Simulation summary

WC-type niobium mononitride (space group P-6m2); DFT (PBE); mean atomic volume: 10.9 Å^3/atom [observed: volume 10.44 Å³/atom (diffraction)]
W2Mo5, (0001)-cut slab, film thickness ~13 Å, {111}-oriented with respect to the parent cubic axes, Ta in place of the outermost Mo; DFT (PBE); WF: 3.62 eV
InAlN2 (space group Pmn21); DFT (PBE); mean atomic volume: 13.1 Å^3/atom
Al2In2P2AsSb (space group Pmm2); PW91; conduction-band effective mass: 0.07 mₑ
BiSbTe3, neutral Te on the Bi site (Te_Bi) in a sheet, 35-atom supercell; DFT (PBE); calculated largest energy gap near the Fermi level: 0.619 eV; calculated E_gap (HOMO-LUMO): 0.000 eV
TaPbS2 (space group P63/mmc), (11-20) surface, 4.9 Å film; r2SCAN+rVV10; WF: 4.26 eV
Li4RhH4 (space group I4/m), O atom occupying a H lattice site (O_H), substituted fraction x = 1/16; r2SCAN meta-GGA; electronic DOS in a window of about ±0.4 eV centered on the Fermi energy: 0.125 states/eV per atom
C54 titanium digermanide (space group Fddd), (100) facet, 5.1 Å thick film; DFT (PBE); WF: 4.64 eV
SrAu2O4 (space group I41/a), neutral missing Au atom (v_Au), 28-atom simulation cell, with respect to the elemental phases; DFT (PBEsol); ΔE_f: 4.48 eV
wurtzite indium(III) phosphide (space group P63mc), (10-10) facet, 3.6 Å thick film; HSE06@PBE; ionization potential: 5.66 eV [observed: InP (F-43m): ionisation energy 5.7 eV (photoemission threshold)]
delafossite CuInO2 (space group R-3m), (11-20) surface, 10.1 Å film; vdW-DF-cx; ionization potential: 4.66 eV
Hf4TaS6Te4 (space group P-3m1), neutral S self-interstitial (S_i), 45-atom simulation cell, with respect to the elemental phases; r2SCAN+D3(BJ); ΔE_f: 2.87 eV
HfSnSe4 (space group P-3m1), I atom occupying a Se lattice site (I_Se) (next to 3 Hf), substituted fraction x = 1/16; TPSS; calculated largest energy gap near the Fermi level: 0.533 eV; calculated E_gap (HOMO-LUMO): 0.000 eV
lithium arsenide (space group Pm-3m), (111) facet, 4.5 Å thick film; r2SCAN meta-GGA; electron affinity: 4.05 eV
Ge4Te3Se, 2D form; SCAN; calculated band gap: 0.90 eV
Heusler TiRu2Al, (110) facet, 6.4 Å thick film; r2SCAN meta-GGA; electronic DOS in a window of about ±0.2 eV centered on the Fermi energy: 0.595 states/eV per atom